Computed values

r²SCAN gives Sc6SeS3 (space group P21/m) (remark: the magnetic order is undecided) a maximum magnetic moment on an individual atom of 0.14 μB, a μ_0M_s of 0.04 T and a magnitude of the spin polarization at the Fermi level of 15 %.

r²SCAN predicts that TiNb3C3 (space group Pm-3m) has a ΔH_f of -0.58 eV atom⁻¹.

r²SCAN gives a (0001)-oriented surface of MoN2 (molybdenum dinitride) (space group P-6m2) an E_surf of 2.05 J m⁻².

r²SCAN gives orthorhombic calcium titanate (face: (0 1 0)) a (010) surface energy (lowest-energy termination) of 1.18 J m⁻².

r²SCAN gives Pb16Ti15MoO48 (space group Fmm2) a density of 7.76 g/cm^3, an E_compound − E_competing phases of 13 meV/atom, a cohesive energy of the solid of 5.70 eV atom⁻¹ and an electronic density of states at the Fermi level N(E_F) of 0.00 per eV per atom.

r2SCAN+rVV10 gives Bi3AsSe3 (space group P2_1/m) a shear modulus G of 16 GPa and a Young's modulus of elasticity of 40 GPa.

the study of adsorption in HSE06 (starting from r2SCAN+rVV10's structures) gives a (102)-oriented surface of AgZn2InTe4 (space group I-42m) an O adsorption energy (HSE06) of 2.10 eV, a S adsorption energy (HSE06) of 0.75 eV and a difference in adsorption energies (O minus S) at the HSE06 level of 1.35 eV.

r²SCAN predicts that güggenite (Cu2MgO3) has a compression modulus of 112 GPa.

GGA-PBEsol gives Nb2OsB2 (space group P4/mnc) a ΔH_f of -0.65 eV atom⁻¹.

r²SCAN predicts that LiHgAsO4 (space group Pnma) has a density of 6.31 g/cm^3, an E_compound − E_competing phases of 38 meV/atom and a cohesive energy of the solid of 3.67 eV atom⁻¹.

r2SCAN+rVV10 predicts that AuSb7Te16F48 (space group P1) has a ΔH_f of -1.91 eV atom⁻¹.

r2SCAN+rVV10 predicts that a (10-1)-oriented surface of TiGa15Bi8P8 (space group C2) has an E_surf of 0.88 J m⁻².

r²SCAN predicts that a (221)-oriented surface of Y3Al (space group Pm-3m) has a WF of 2.88 eV.

r²SCAN predicts that Cs4RhO5 (space group I4) has a calculated energy gap of 1.11 eV.

r2SCAN+U gives Co15Sn(CO3)16 (space group R-3) a V/N of 9.6 Å^3/atom.

r²SCAN gives MnCoSn4 (space group I422) a ΔH_f of 0.06 eV atom⁻¹.

r²SCAN gives Na4Sc3InSi8O24 (space group P2) a r2SCAN electronic dielectric constant of 2.93.

r²SCAN gives Ti3Al2 (space group R-3m) a density of 3.98 g/cm^3, an E_compound − E_competing phases of 32 meV/atom, a cohesive energy of the solid of 4.60 eV atom⁻¹ and an electronic density of states at the Fermi level N(E_F) of 0.51 per eV per atom.

DD-r2SCANH with spin-orbit coupling predicts that NaI3O8 (space group P-4) has a DD-r2SCANH minimum direct gap minus fundamental gap of 0.04 eV.

DD-r2SCANH with spin-orbit coupling predicts that margarosanite (Ca2PbSi3O9) has a calculated energy gap of 6.98 eV.

r2SCAN+rVV10 gives PtICl (space group P-1) a shear modulus G of 5 GPa and a Young's modulus of elasticity of 14 GPa.

HSE06 gives SrPb3S4 (space group R-3m) a calculated minimum direct energy gap of 1.43 eV.

r²SCAN gives DyHf4O2N4 (space group Cmcm) a shear modulus G of 103 GPa and a Young's modulus of elasticity of 267 GPa.

r2SCAN+rVV10 predicts that Mg3TeO6 (magnesium orthotellurate) (space group R3) has a ΔH_f of -2.41 eV atom⁻¹.

r2SCAN+rVV10 predicts that InSbSe (space group C2/m) has a V/N of 28.5 Å^3/atom.

r²SCAN predicts that Sc2Rh3Ga (space group P-3m1) has a density of 8.44 g/cm^3, an E_compound − E_competing phases of 15 meV/atom, a cohesive energy of the solid of 5.57 eV atom⁻¹ and an electronic density of states at the Fermi level N(E_F) of 0.15 per eV per atom.

Experiment gives NaPO3 (P21/c) a volume of 13.00 Å³/atom (diffraction). r2SCAN0 predicts that NaPO3 (sodium metaphosphate) (space group P-1) has a V/N of 12.5 Å^3/atom.

r²SCAN gives UPd5Al2 (space group I4/mmm) a ΔH_f of -0.79 eV atom⁻¹.

the study of doping limits (r2SCAN, against HSE06's band edges) gives γ-germanium nitride an n-type doping limit below the conduction band minimum of -0.28 eV, a VBM-referenced Fermi energy at the hole-doping limit of 0.59 eV and a doping limit (lesser of n-type and p-type) of -0.28 eV.

r2SCAN, against HSE06's band edges predicts that O substituting for S in Li3PaS4 (space group P2/c) has a photon energy ħω_max at the maximum of the defect emission band of 2.07 eV and a classical barrier for nonradiative carrier capture of 2.03 eV.

r²SCAN predicts that Hf4Ru5In (space group P4/mmm) has a shear modulus G of 105 GPa and a Young's modulus of elasticity of 268 GPa.

r²SCAN gives Mg2Zr3TiC2 (space group P3m1) (remark: the magnetic order is undecided) a magnetic moment of 0.05 Bohr magnetons per atom.